Computed values

ordered Sn₀.₅Ge₀.₅S₂ (space group P4̄2c, No. 112)
functional: MACE-MPA-0 (machine-learned potential)
atomic volume: 26.6 Å³/atom

chalcopyrite CdP₂Si
functional: DFT-PBEsol
hole effective mass (harmonic mean over directions): 0.262 m₀
experiment: hole mass 0.7 m_e (chalcopyrite)

F₁₀In₂TiZr (space group C2/m, No. 12)
functional: DFT-r2SCAN
remark: doubtful
hole effective mass (harmonic mean over directions): 1.005 m₀

AuI₄O₁₂Rb (space group C2, No. 5)
functional: DFT-HSE06
calculated lowest direct band-gap energy E_dir: 3.747 eV
experiment: band gap 2.5 eV

Au₈TlZn₂ (space group C2/m, No. 12)
functional: PET-MAD-S 1.6 (machine-learned potential)
remark: doubtful: it relaxed to a cell whose proportions differ from the given one's by over 8%
atomic volume: 18.4 Å³/atom

CoNiRhSe₄ (space group Cm, No. 8)
functional: PET-OMat-S (machine-learned potential)
GH: 30.14 GPa
Hill Young's modulus EH: 80.89 GPa
Poisson's ratio from the Hill-averaged bulk and shear moduli: 0.342
isotropic aggregate VP: 4.116 km/s
aggregate shear-wave velocity VS: 2.018 km/s
θD from elastic constants: 261.4 K

Pd₂Si₃Zr (space group I4/mmm, No. 139)
functional: DFT (LDA)
remark: doubtful: it includes the strain energy of another functional's geometry
ΔHf: -0.66 eV/atom

TiV3Cr8 (space group P-4m2)
functional: DFT (LDA)
N(E) within ~0.4 eV of EF: 1.125 states/eV per atom

CO2 (space group Pnma), at 0.5 GPa
functional: DFT-r2SCAN
hole effective mass (harmonic mean over directions): 3.943 m₀

CTe₂ (space group Pbcn, No. 60), +2.4% biaxial strain in the (001) plane
functional: HSE06+D3
distance from Te to its farthest first-shell neighbor: 1.895 angstrom

CoCu₁₅ (space group P6̄m2, No. 187)
functional: HSE12s
remark: doubtful
magnetic moment per atom: 0.13 μB per atom

AsCdSbSn (space group Cc, No. 9), -2% uniaxial strain along [001]
functional: DFT-r2SCAN
distance from As to its farthest first-shell neighbor: 2.664 angstrom
mean transverse strain ε_trans: 0.575 %

CdCl₃Rb (space group Pm3̄m, No. 221), on the lattice of RbMnCl3
functional: DFT-r2SCAN
bulk modulus K: 60 GPa

SrCu (space group Pm-3m)
functional: MS-B86bl
atomic volume: 27.2 Å³/atom

N₂TeZr₂ (space group Immm, No. 71)
functional: DFT-r2SCAN
remark: doubtful
electron effective mass m*: 0.40 m₀

Cl₆KNiRh (space group P3̄1m, No. 162)
functional: DFT-r2SCAN
largest local magnetic moment (spin contribution): 1.479 μB

AlCuNiTi (space group P3̄m1, No. 164)
functional: r2SCAN+rVV10
atomic volume: 13.4 Å³/atom

Co₅Zr (space group F4̄3m, No. 216)
functional: DFT-r2SCAN
atomic volume: 12.6 Å³/atom

Cd₂MgPd₅ (space group I4/mmm, No. 139)
functional: DFT-PBEsol
atomic volume: 15.7 Å³/atom

ordered GeS₀.₂₅Te₀.₇₅ (space group R3m, No. 160)
functional: DFT-HSE06
remark: doubtful
calculated energy band gap: 0.19 eV

C₁₂H₄I₄O₂S₄ (space group P1̄, No. 2), at 3 GPa
functional: r2SCAN+D3(BJ)-ATM
atomic volume: 14.8 Å³/atom
experiment: C12H4I4O2S4 (P-1) at ambient pressure: volume 17.76 Å³/atom (300 K, diffraction)

CuInNi₈Sn₂ (space group P3m1, No. 156)
functional: mBEEF
calculated energy band gap: 0.00 eV

PRu₆Zn₅ (space group Immm, No. 71)
functional: DFT-r2SCAN
ρ_calc: 10.07 g/cc
average nearest-neighbour interatomic distance: 2.479 angstrom
unit-cell parameter a: 4.160 angstrom
lattice parameter b: 6.080 angstrom
cell parameter along the c axis: 12.57 angstrom
mean distance between the zinc site and the 14 closest atoms: 2.773 angstrom

Ga₂Mg₃Pd₄ (space group P3̄m1, No. 164)
functional: r2SCAN+SOC
atomic volume: 15.4 Å³/atom

As₂CdCoMgO₈ (space group P1, No. 1)
functional: HLE17
largest local magnetic moment (spin contribution): 2.663 μB

AlV₃ (space group Pm3̄n, No. 223), +1% biaxial strain in the (001) plane
functional: DFT-PBEsol
atomic volume: 13.4 Å³/atom

SSbSc₂ (space group R3̄m, No. 166)
functional: DFT-HSE06
bulk modulus K: 86 GPa

CoCu3 (space group Pm-3m)
functional: DFT-HSE06
minimum optical phonon frequency ω_min at the Γ point (imaginary modes negative): 168.3 cm-1

AgAsNi₂O₆ (space group R3, No. 146), spins alternating (10-11) planes
functional: DFT-r2SCAN
magnetic moment per atom: 0.20 μB per atom

CoCsCuS₂ (space group I4̄m2, No. 119)
functional: DFT-HSE06
largest local magnetic moment (spin contribution): 2.469 μB

Al₂Ni₅Pd (space group I4/mmm, No. 139)
functional: DFT-PBEsol
ΔHf: -0.44 eV/atom

CrIrMnNi (space group Pmmm, No. 47)
functional: DFT-HSE06
remark: not the ground state; doubtful: it includes the strain energy of another functional's geometry
ΔHf: 0.77 eV/atom